{"compound": "Ca2NiN2", "space_group": "C2/m", "system": "+1% uniaxial strain along [010], other dimensions held", "method": "hybrid DFT (HSE06)", "remark": "doubtful", "calculated E_g [eV]": 0.68}
{"compound": "CaSnN2", "space_group": "P4/nmm", "system": "at the lattice parameters of CaZrN2", "method": "MGGAC", "calculated direct band gap [eV]": 1.845, "measured": "unstrained CaSnN2 (R-3m): band gap = 2.3 eV (UV-vis diffuse reflectance)"}
{"compound": "Fe3Co5Pd2", "space_group": "P3m1", "method": "AM05", "remark": "doubtful: it includes the strain energy of another functional's geometry", "E_f [eV per atom]": 0.14}
{"compound": "Tl3ErV2O8", "space_group": "P-3m1", "method": "mBEEF", "remark": "doubtful: it includes the strain energy of another functional's geometry", "E_f [eV per atom]": -2.35}
{"compound": "KAs4N3O6", "space_group": "P6/mmm", "method": "r2SCAN+rVV10", "median optical transition energy [eV]": 7.657}
{"compound": "Ba8LaYN10", "space_group": "P4", "method": "MACE-MPA-0 (machine-learned potential)", "isotropic shear modulus μ (Hill approximation) [GPa]": 20.42, "Young's modulus E in the Hill approximation [GPa]": 52.84, "elastic stiffness coefficient c11 [GPa]": 81.30, "elastic stiffness coefficient c12 [GPa]": 35.17, "elastic stiffness coefficient c13 [GPa]": 30.35, "elastic stiffness coefficient c33 [GPa]": 47.22}
{"compound": "Nb3Ru2Mo2", "space_group": "R-3m", "method": "HISS", "atomic volume [Å³ per atom]": 15.6}
{"compound": "CoNiAg14", "space_group": "Cmmm", "method": "hybrid DFT (HSE06)", "calculated E_g [eV]": 0.00}
{"compound": "Ca4RuO6", "space_group": "R-3c", "system": "-1.6% uniaxial deformation along [0001]", "method": "DFT (r2SCAN)", "average strain perpendicular to the loading direction [%]": 0.470}
{"compound": "C22H18Cl2N2Pd", "space_group": "P-1", "system": "at 4 GPa", "method": "r2SCAN+D3(BJ)", "remark": "without LO-TO splitting", "highest Γ-point phonon frequency [cm^-1]": 3243}
{"compound": "ScTi2Cr3", "space_group": "P4/mmm", "method": "SevenNet-l3i5 (machine-learned potential)", "remark": "not the ground state", "bulk modulus B [GPa]": 144}
{"compound": "Nb5Te2", "space_group": "I4/mmm", "system": "under biaxial strain of -2% in the (001) plane", "method": "r2SCAN+D3(BJ)", "lattice parameter a [Å]": 3.371, "length of lattice vector c [Å]": 25.08, "volumetric mass density [g/cm3]": 8.388, "⟨d_NN⟩ [Å]": 2.844, "minimum first-shell coordination distance d_min of Te [Å]": 2.834, "longest center-to-vertex distance in the Te coordination polyhedron [Å]": 3.371}